| formula | symmetry | case | functional | remark | result | experiment |
|---|---|---|---|---|---|---|
| ordered Mg0.5Cd0.5Se | #166 | - | PBEsol | - | formation energy -0.85 eV per atom | - |
| CaCuO2 | P4/mmm | - | PBE | - | lattice constant a 3.876 Å; lattice constant c 3.201 Å | a = 3.853, c = 3.177 Å (powder) |
| GeAsSe | #52 | ultrathin sheet, 1 ML | PBE+D3(BJ) | - | cleavage energy 0.36 J/m² | - |
| Hg2SSe | P3m1 | Br substituting for S (site 1 of 2), 1 in 8 | r²SCAN | - | lattice constant a 4.317 Å; lattice constant c 14.13 Å; mean distance from the doped site to its 4 nearest neighbours 2.991 Å; change in volume per atom 2.638 % | - |
| Be4TiV | #216 | neutral v_Be defect, 24 atoms per supercell, pure elements as reference | PBEsol | - | formation energy 2.36 eV | - |
| In3AlGa2N6(10-10) surface | #157 | film 5.1 angstroms in thickness | HSE06@PBE | - | computed band gap 1.57 eV | - |
| PtGe2 | - | (010) film, about 12 Å thick, with Ti for the outermost Ge | PBEsol | - | work function 3.39 eV | - |
| TaMo2CrN4 | #156 | neutral V_Cr defect, 32 atoms per supercell, pure elements as reference | AM05 | doubtful: it includes the strain energy of another functional's geometry | formation energy 0.85 eV | - |
| L12 Ni3Fe(111) surface | #221 | film 10.2 angstroms in thickness | PBE | - | work function 5.05 eV | - |
| LiCu3O2 | #166 | neutral O_i defect, periodic cell with 24 atoms | HSE06 | - | computed widest gap near the Fermi level 1.096 eV; computed gap between filled and empty levels 0.655 eV | - |
| chalcopyrite BeSnP2 | - | - | BLYP | doubtful: it includes the strain energy of another functional's geometry | formation energy -0.26 eV per atom | - |
| chalcopyrite CdSiAs2 | I-42d | - | PBE | - | computed band gap 0.67 eV | band gap 1.6 eV (chalcopyrite, 298 K) |
| GaSe | P63/mmc | (10-10) surface, 9.8 Å film | PBE | - | work function 4.83 eV | GaSe (P-6m2): work function 5.2 eV (ultraviolet photoemission in ultrahigh vacuum) |
| In3AlGa2Se6 | #8 | - | PBE+D3(BJ) | - | hole mass (harmonic mean over directions) 0.298 m_e; shear modulus (Hill average) 18.72 GPa; Young's modulus (Hill average) 46.49 GPa; highest zone-centre vibration of the computed cell 330.0 cm⁻¹; energy of mixing from InGaSe2 and InAlSe2 in the Cm structure -3.755 meV/atom; Poisson's ratio (Hill average) 0.241 | - |
| Re(0001) surface | #194 | film 11.2 angstroms in thickness | r²SCAN | - | work function 5.15 eV | Re (hcp, P63/mmc): work function 5.5 eV ((0001) face, highest reported value) |
| C54 TiSi2(100) surface | #70 | film 4.8 angstroms in thickness | PBEsol | - | work function 3.95 eV | TiSi2 (Fddd): work function 4 eV |
| MgZnO2 | R-3m | (11-20) surface, 6.0 Å film | PBE | - | electron affinity 3.46 eV | - |
| LaAgO2(11-20) surface | #194 | film 3.8 angstroms in thickness | PBE | - | surface energy 0.55 J/m² | - |
| AgSe(010) surface | #15 | film 4.1 angstroms in thickness | PBEsol | - | work function 5.27 eV | - |
| Pt3Te2SSe3 | - | sheet | PBEsol | doubtful: the cell and its end members may not have kept one structure | energy of mixing from PtSSe and PtTeSe as such sheets -6.591 meV/atom | - |
| Fe2PtNiB2 | #42 | - | PBE | - | density of states within about 0.4 eV of the Fermi level 0.732 states/eV per atom; spin polarisation near the Fermi level -32.73 %; largest spin moment on one atom 2.130 μB | - |
| rock salt LiBr | - | neutral V_Br defect, periodic cell with 54 atoms | r²SCAN | - | mean outward shift of the defect site's first shell of neighbours -0.052 Å; largest shift of a host atom 0.052 Å | - |
| TiMoN2 | #187 | neutral V_Ti defect, 36 atoms per supercell, pure elements as reference | PET-OMat-S (machine-learned potential) | - | formation energy 2.25 eV | - |
| PdF4(100) surface | #109 | film 13.2 angstroms in thickness | PET-OMAD-S (machine-learned potential) | - | surface energy 0.65 J/m² | - |